Na2ZnSiSe4 in P-3m1 was studied in PBE+D3(BJ), where its average volume per atom equals 24 Å3/atom.

An atomically thin sheet of copper aluminum telluride (+1.5% in-plane uniaxial strain perpendicular to the shortest lattice vector) was studied in PW91, where its CBM effective mass equals 0.20 mₑ.

Within PET-OMat-S (machine-learned potential), Hf2ZrTiN4 in P2/m (-1% biaxial strain in the (001) plane) is found to have an average volume per atom of 11 Å3/atom.

ordered CsSn0.5Ge0.5I3 in P4/m was studied in PBEsol, where its lattice parameter along the a axis equals 8.381 Å, its unit cell dimension c equals 6.102 Å, its volumetric mass density equals 4.720 g/cm³ and its nearest-neighbor distance averaged over all atoms equals 3.163 Å.

In experiments on unstrained BN (phase not stated), the electronic permittivity is 4.5 (optical dielectric constant). wurtzite boron nitride (+3% axial strain along [0001] at fixed cross-section) was studied in PBE+D3(BJ), where its minimum optical phonon frequency ω_min at the Γ point (imaginary modes negative) equals 467.7 cm^-1 and its relative permittivity εr (electronic contribution, averaged over directions) equals 4.665.

Within PBEsol, hexagonal InFeO3 in P63/mmc is found to have a net magnetization of 0.9 μB per atom.

Cs2AuSbI6 in P4/mmm was studied in MACE-MPA-0 (machine-learned potential) (remark: without LO-TO splitting), where its ω_max(Γ) equals 106 cm^-1.

Within PBEsol, Li2PbSiO4 in P3_121 is found to have a theoretical minimum direct energy gap of 3.144 eV.

Sc3AlN in Pm-3m was studied in PBEsol, where its minimum optical phonon frequency ω_min at the Γ point (imaginary modes negative) equals 222.7 cm^-1.

Within r2SCAN, Zr2HfS6 in P-3m1 is found to have a minimum optical phonon frequency ω_min at the Γ point (imaginary modes negative) of 53.94 cm^-1.

GeSiO4 in C2 (+1.2% uniaxial strain along [100]) was studied in PBE, where its strain energy equals 0.255 meV atom⁻¹ and its applied uniaxial stress (σ > 0 for tension) equals 0.679 GPa.

Li2CoTiO4 in P1 (Cm order) was studied in rigid-ion Morse (force field), where its energy per atom referenced to the C2/m atomic arrangement equals -21.92 meV atom⁻¹.

HfVTi2O8 in Cmmm (+0.8% uniaxial strain along [100]) was studied in vdW-DF-C09, where its theoretical band gap equals 0.0 eV.

Sr3HfTi2O9 in P-3m1 was studied in optB86b-vdW, where its harmonic average of the effective mass of holes over crystal directions equals 1.168 mₑ.

Within PBEsol, ordered Hf0.5Zr0.5S2 in I4_1/a is found to have a relative energy vs. the P-4m2 polymorph of -5.76 meV atom⁻¹.

Within HSE06@PBE, potassium triselenide in Cmc2_1 is found to have a theoretical minimum direct energy gap of 1.456 eV.

Within MACE-MPA-0 (machine-learned potential), Li2IrFeO4 in R-3m (remark: without LO-TO splitting) is found to have an ω_max(Γ) of 541 cm^-1.

When BaTiO3 (P4mm) is measured, the formation enthalpy is -1659.8 kJ/mol (298 K). Within PBE, cubic perovskite BTO is found to have a formation enthalpy of -3.1 eV/atom.

Ag14Co2O9 in P-3 was studied in r2SCAN, where its net magnetization equals 0.3 μB per atom.

Within PBEsol0, Sn2ZrGeS4Se4 in C2 (on the lattice of Sn2TiGeS4Se4) is found to have a theoretical band gap of 2.9 eV.

ordered Zn2Sn0.5Si0.5O4 in I-4 was studied in PBEsol (remark: doubtful), where its harmonic average of the effective mass of holes over crystal directions equals 3.106 mₑ.

Within r²SCAN+rVV10, GeBiGa3Te7 in P3m1 (-0.75% biaxial strain in the (0001) plane) is found to have an average volume per atom of 28 Å3/atom.

Within MACE-MPA-0+D3(BJ) (machine-learned potential), SrTaSbO6 in F-43m is found to have a formation enthalpy of -2.6 eV/atom.

Within EAM (force field), L12 Pt3Ag in Pm-3m (remark: without LO-TO splitting) is found to have an ω_max(Γ) of 188 cm^-1.

Sr2RuSnO6 in I4/m was studied in r2SCAN, where its net magnetization equals 0.2 μB per atom.

Experimentally, PtSb2 (Pa-3) has a volume of 22.28 Å³/atom (diffraction). pyrite-type platinum diantimonide was studied in PBE, where its average volume per atom equals 23 Å3/atom.

In experiments on InGaO3 (P63/mmc), the volume is 11.42 Å³/atom (diffraction). Within PET-OMat-S (machine-learned potential), InGaO3 in R-3 is found to have an average volume per atom of 12 Å3/atom.

Experimentally, InSb (F-43m) has a band gap of 0.17 eV (zincblende, 300 K). Within HSE06, indium(III) antimonide is found to have a theoretical minimum direct energy gap of 0.276 eV.

Within PBEsol, B1 lead(II) selenide (under biaxial strain of +1.6% in the (110) plane) is found to have a strain energy of 4.078 meV atom⁻¹ and a ⟨σ∥⟩ (tension positive) of 1.539 GPa.

TiMoC in P3m1 (under biaxial strain of -2.4% in the (10-10) plane) was studied in PBE, where its density of electronic states g(E) within roughly 0.2 eV on either side of the Fermi level equals 0.581 states/eV per atom, its average Fermi velocity equals 2.400 10⁵ m/s, its strain energy equals 17.39 meV atom⁻¹ and its ⟨σ∥⟩ (tension positive) equals -9.715 GPa.

A sheet of HfPtSe3Te (+1.6% biaxial strain in its plane) was studied in PBEsol (remark: doubtful), where its ionisation energy equals 4.6 eV.

Within PBE, DyFe6Si6 in P6/mmm is found to have a formation enthalpy of -0.5 eV/atom.